Calculated properties

r²SCAN gives the neutral C_{Ge} defect (site 1 of 2) in Si3CGe2 [P3m1] (24-site supercell, all Δμ = 0 relative to the elemental phases) (remark: doubtful: it includes the strain energy of another functional's geometry) a defect formation energy of 0.17 eV.

GGA-PBE gives PbAu2BaO4 [C2/m] a calculated E_gap of 0.00 eV.

B3LYP predicts that the Sb_{As} defect (site 4 of 4) in ordered In0.75Ga0.25As [R3m] (1/16 substitution) has a calculated energy gap between occupied and unoccupied states of 0.000 eV.

PBE+D3 predicts that the O_{N} defect (site 4 of 4) in ordered In0.75Ga0.25N [P3m1] (1/16 substitution) has a calculated energy gap between occupied and unoccupied states of 0.000 eV.

GGA-PBE predicts that YBe2N2Br [P-6m2] has a N(E) within ~0.2 eV of EF of 0.343 states/eV per atom.

Experimentally, CuCrS2 (R3m) has a band gap of 0.83 eV (nanostructure, UV-vis-NIR absorption). revPBE predicts that a neutral Cu-on-Cr antisite in CuCrS2 [R3m] (28-atom cell) has a calculated largest spacing between adjacent energy levels near the Fermi level of 0.476 eV and a calculated energy gap between occupied and unoccupied states of 0.000 eV.

MACE-MPA-0 (machine-learned potential) predicts that WHf [Pm-3m] has a volume per atom of 19.0 Å³ per atom.

GGA-PBEsol predicts that the neutral V_{Tl} defect in AlTlF4 [I4/mcm] (cell size N_atoms = 24) has a mean outward NN displacement Δr around the defect of 0.261 Å and a displacement d_max of the most displaced host atom of 0.393 Å.

GGA-PBE predicts that the neutral Al_{Zr} defect (15-fold site) in AlZr3N [Cmcm] (cell size N_atoms = 30) has a displacement d_max of the most displaced host atom of 0.078 Å.

revPBE+D3(BJ) predicts that BiIn2Ag3O6 [C2/m] has a volume per atom of 16.0 Å³ per atom.

In experiments on Fe0.3333Co0.3333Ni0.3333 (alloy, Fm-3m), the saturation moment per atom is 1.7 μB (5 K, SQUID magnetometry). LDA gives NiCoFe [I4mm] a net spin moment of 1.59 Bohr magnetons per atom.

GGA-PBEsol gives ZnSiS3 [Cc] a Voigt–Reuss–Hill shear modulus of 25.06 GPa, an E_VRH of 60.95 GPa, a Hill-averaged Poisson ratio of 0.216, a speed of sound (longitudinal, polycrystalline) of 4.721 km/s and a transverse sound velocity vt of the polycrystalline aggregate of 2.841 km/s.